First-principles data

Compound	Symmetry	System	Functional	Volume [A^3/atom]	lab value
Sn₂Sc₆SiTe₃	C2/m	at 0.5 GPa	HSEsol+SOC	23.9	-
Au₄AgMg₂	I4/mmm	-	PBEsol	18.4	-
Co₄TiSc	F4̄3m	-	MS1	12.4	-
AlTi₃N	P4/mbm	-	PBEsol	13.6	-
Te	P4₁	-	PET-MAD-S 1.6+D3(BJ) (machine-learned potential)	35.0	Te (P3221): volume 33.77 Å³/atom (diffraction)
V2MoRu	Fm-3m	-	PET-OMAD-S (machine-learned potential)	13.5	-
Al₂Ag₂Mg	C2/m	+3.6% biaxial strain in the (001) plane	r²SCAN	17.9	-
Ga₂In₃P₂Sb₃	R3m	-	r²SCAN	29.0	-